Crystal & Symmetry & Case & Functional & Atomic volume [Å^3/atom] & lab value \\
\hline
SiPSe3 & P21/c & - & PBE & 27.0 & - \\
wurtzite boron monophosphide & P63mc & +1.5% [11-20] uniaxial strain & PBE & 11.9 & unstrained BP (F-43m): volume 11.68 Å³/atom (diffraction) \\
EuRu2CP & Cmcm & - & PBE+U & 15.4 & - \\
zinc telluride & - & - & WC & 28.8 & volume 28.22 Å³/atom (diffraction) \\